LaCrGe3 (P63/mmc) | DFT (LDA) | magnetization M 0.2 μ_B/atom; vs expt.: saturation moment per atom 0.25 μB (hexagonal)
BiMnS₂Cl (#12), +3% biaxial strain parallel to (001) | SCAN | magnetization M 1.0 μ_B/atom
KFeS2 (C2), on the lattice of KFeSe2 | DFT-PBEsol | magnetization M 0.0 μ_B/atom
Pb₃Fe₂WO₉ (lead iron tungsten oxide) (#164) | DFT-r2SCAN | magnetization M 0.0 μ_B/atom